rhombohedral Ti3V2N5 (space group No. 166), at 10 GPa by r2SCAN (remark: doubtful) -> D(E) averaged from about 0.2 eV below to about 0.2 eV above E_F 0.467 states/eV per atom
3R-AgNiO2, uniaxially strained by -0.8% along [11-20] by PET-OMat-S (machine-learned potential) -> atomic volume 12.0 A^3/atom [experimental value: unstrained AgNiO2 (R-3m): volume 11.45 Å³/atom (diffraction)]
hexagonal DyY (space group No. 187) by revPBE -> D(E) averaged from about 0.2 eV below to about 0.2 eV above E_F 7.932 states/eV per atom, mean Fermi speed 0.571 10⁵ m/s, spin polarization ratio near the Fermi energy -82.26 %, maximum spin magnetic moment on a single atom 4.713 μ_B
Nb7Co6 μ phase, uniaxially strained by -0.5% along [0001] by PBEsol -> D(E) averaged from about 0.4 eV below to about 0.4 eV above E_F 1.054 states/eV per atom, strain energy per atom 0.327 meV per atom, σ (uniaxial, tension positive) -1.482 GPa
In3Ga2AlN6 (space group P3m1) by GFN1-xTB (tight binding) (remark: without LO-TO splitting) -> maximum zone-center phonon frequency (no LO-TO splitting) 500 cm^-1
cubic ErCoZn3 (space group No. 221) by PBE -> a-axis lattice constant 6.288 Å
rhombohedral ZnSnO3 (space group No. 160) by MACE-MPA-0+D3(BJ) (machine-learned potential) -> lowest q = 0 optical phonon frequency ν_opt (minus sign if imaginary) 117.6 cm^-1
Mg10Al3Cd (space group Cm) by PET-MAD-S 1.6 (machine-learned potential) -> lowest q = 0 optical phonon frequency ν_opt (minus sign if imaginary) 55.64 cm^-1
monoclinic Ti2N2O (space group No. 9), under biaxial strain of -3.6% in the (001) plane by PBE -> a-axis lattice constant 8.462 Å, b-axis lattice constant 4.980 Å, c-axis lattice parameter 5.634 Å, mass density 4.548 g cm⁻³, mean nearest-neighbour (NN) spacing 1.864 Å, min. N–1NN distance 1.836 Å
tetragonal Be12Ti (space group No. 139), (100) plane strained biaxially by +2.25%, remaining dimensions unchanged by MACE-MPA-0 (machine-learned potential) -> strain energy per atom 9.250 meV per atom, average in-plane stress (tensile positive) 7.463 GPa
rhombohedral ordered Mg0.2Hg0.8O (space group No. 160) by PBE -> formation energy from the elements -0.61 eV atom⁻¹
trigonal ordered Cd0.5Zn0.5O (space group No. 156) by PBEsol (remark: doubtful: it includes the strain energy of another functional's geometry) -> relative energy vs. the P-4m2 polymorph 17.89 meV per atom
monoclinic ordered Ga1.5Al0.5O3 (space group No. 8), at 2.5 GPa by HSE06@PBE -> calculated direct band gap 4.326 eV [experimental value: Ga1.5Al0.5O3 (alloy, monoclinic beta, C2/m): band gap 5.15 eV (film, XPS energy loss onset)]
Sc2AlN3 (space group P-3m1) by PBE -> θ_D^el 884.2 K
orthorhombic WTiSi2 (space group No. 26) by PET-OMat-S (machine-learned potential) -> B_0 188 GPa
monoclinic Li6Cr2O7 (space group No. 14) by PBE+U -> formation energy from the elements -2.20 eV atom⁻¹
tetragonal ordered Hf0.5Zr0.5N (space group No. 99) by WC -> calculated band-gap energy 0.00 eV
trigonal In4TeSe2S (space group No. 156), P3m1 chemical order, 0% hetero-pairs by PBE+D4 -> atomic volume 30.0 A^3/atom
Al3P2As (space group P3m1) by MACE-MPA-0+D3(BJ) (machine-learned potential) -> C44 35.44 GPa, ν_H 0.320, Vickers hardness (empirical model) 6.066 GPa, isotropic aggregate V_P 7.256 km s⁻¹, transverse elastic wave velocity in the polycrystal 3.735 km s⁻¹, θ_D^el 451.8 K
tetragonal GdYNi2P8 (space group No. 139) by PBE+U -> formation energy from the elements -0.19 eV atom⁻¹
rhombohedral SrSc2NbO6 (space group No. 155) by revPBE -> D(E) averaged from about 0.2 eV below to about 0.2 eV above E_F 0.487 states/eV per atom
trigonal WSnC2 (space group No. 156) by PET-OMat-S (machine-learned potential) -> lowest q = 0 optical phonon frequency ν_opt (minus sign if imaginary) 73.68 cm^-1
monoclinic Mg2CdZnO4 (space group No. 6) by PBE -> B_0 110 GPa
tetragonal LaBiAl2O6 (space group No. 121) by MACE-MPA-0 (machine-learned potential) -> atomic volume 11.2 A^3/atom
NbTaN2 (space group P-6m2), -1.5% biaxial strain in the (0001) plane, other dimensions held by PBEsol -> D(E) averaged from about 0.4 eV below to about 0.4 eV above E_F 0.180 states/eV per atom
trigonal GaBP2 (space group No. 156), (0001) plane strained biaxially by +1.6%, remaining dimensions unchanged by PBE+D3(BJ) -> lowest q = 0 optical phonon frequency ν_opt (minus sign if imaginary) 114.2 cm^-1
orthorhombic BiSeCl (space group No. 62), at 3 GPa by PBE (remark: doubtful: the cell's symmetry or starting geometry may have kept it from a lower structure) -> static ε_r 21.7
orthorhombic PbSn3Se8 (space group No. 65) by PBEsol -> atomic volume 28.2 A^3/atom
orthorhombic ordered Zr0.5Ti4.5Ge3 (space group No. 38), under biaxial strain of +0.8% in the (010) plane by PBEsol -> a-axis lattice constant 5.220 Å, b-axis lattice constant 13.19 Å, c-axis lattice parameter 7.520 Å, mass density 6.144 g cm⁻³, mean nearest-neighbour (NN) spacing 2.591 Å, min. Zr–1NN distance 2.657 Å
Ti6VSiC4 (space group P-6m2), +2% biaxial strain in the (10-10) plane by PBEsol -> magnetic moment 0.06 Bohr magnetons per atom
tetragonal LaCuAl3 (space group No. 107), in the unit cell of LaAuAl3 by PBE (remark: without LO-TO splitting) -> maximum zone-center phonon frequency (no LO-TO splitting) 289 cm^-1
tetragonal Cu2CdSiTe4 (space group No. 121), at 4 GPa by revPBE -> calculated direct band gap 0.660 eV